Calculated properties

crystal & symmetry & case & theory & remark & cell volume per atom [Å3/atom] & expt. \\
\hline
InAuNiSn & P3m1, #156 & - & PET-OMat-S (machine-learned potential) & - & 20.2 & - \\
LaScO3 & P63/mmc & - & DFT-HSE06 & - & 15.0 & LaScO3 (Pnma): volume = 13.31 Å³/atom (diffraction) \\
KH₂N & Cm, #8 & - & DFT-PBEsol & - & 13.4 & KH2N (P21/m): volume = 13.86 Å³/atom (diffraction) \\
Ti₄PN₂S & P-6m2, #187 & - & DFT-r2SCAN & - & 12.1 & - \\
Mo₂STe₃ & P-3m1, #164 & - & BEEF-vdW & - & 24.9 & - \\
Ba₆PtAg & Amm2, #38 & - & DFT-PBEsol & - & 43.5 & - \\
Ba2CuPdGe6 & Amm2 & - & DFT-PBEsol & - & 20.8 & - \\
NbBTe & R-3m, #166 & - & rVV10 & - & 17.4 & - \\
AsTe & I4/mmm, #139 & - & rVV10 & - & 28.9 & - \\
delafossite AgAlO2 & R-3m & at 1.5 GPa & HSE12 & - & 10.9 & AgAlO2 (P63/mmc) at ambient pressure: volume = 11.09 Å³/atom (diffraction) \\
AlNbO4 & I-4m2 & - & AM05 & - & 11.5 & - \\
Mg₂Y₃Sc & P4/mmm, #123 & -3% uniaxial strain along [100] & DFT-PBEsol & - & 26.8 & - \\
ZrHfC₂ & R3m, #160 & - & WC & - & 15.9 & - \\
Zr₃Ge₃Ta₂C₂ & Fmmm, #69 & - & AM05 & - & 16.2 & - \\
HfSe₂ (hafnium(IV) selenide) & P6₃mc, #186 & - & optB88-vdW & - & 26.1 & - \\
SrBi₂HfO₆ & R3, #146 & - & DFT-HSE06 & - & 16.1 & - \\
MoTlOCl₄ & C2, #5 & +0.75% biaxial strain in the (100) plane & r2SCAN+rVV10 & - & 23.7 & - \\
Ga₄AlPN₃Sb & Cm, #8 & - & PET-MAD-S 1.6 (machine-learned potential) & - & 15.4 & - \\
GeSi₂ & P3m1, #156 & +1.2% uniaxial strain along [0001] & DFT-PBEsol & - & 21.0 & - \\
Ti2Bi & I4/mmm & - & PET-MAD-S 1.6 (machine-learned potential) & - & 20.6 & - \\
Ni₂AuIn₃ & Cmmm, #65 & - & MACE-MPA-0 (machine-learned potential) & - & 19.4 & - \\
Na2ZnSnTe4 & I-4 & - & r2SCAN+rVV10 & - & 34.7 & - \\
Cu₆SnWSe₄S₄ & Imm2, #44 & - & r2SCAN50 & - & 21.5 & - \\
PdAl₂F₆ & Fm-3m, #225 & - & DFT-r2SCAN & doubtful: two programs disagree under PBEsol & 16.2 & - \\
Ga₃AlNAs₃ & P3m1, #156 & - & SevenNet-l3i5 (machine-learned potential) & - & 20.6 & - \\
Ba₄Hf₃O₁₀ & I4/mmm, #139 & at 8 GPa & r2SCAN+D3(BJ) & - & 14.6 & - \\
TaTiNb₄Si₄ & P4/m, #83 & -0.5% biaxial strain in the (001) plane & SOGGA & - & 15.2 & - \\
K₂CaCdSb₂ & P-4m2, #115 & - & DFT-PBEsol & - & 33.6 & - \\
kesterite-type Cu₂MnGeS₄ & - & - & PET-OMat-S (machine-learned potential) & - & 19.3 & - \\
Y₅Mg & P-6m2, #187 & - & DFT-r2SCAN & - & 32.2 & - \\
Cu₂SiO₄ & I-42d, #122 & +0.8% biaxial strain in the (001) plane & r2SCAN+D4 & - & 11.2 & - \\
TiAuNiAl & F-43m, #216 & - & BEEF-vdW & - & 15.0 & - \\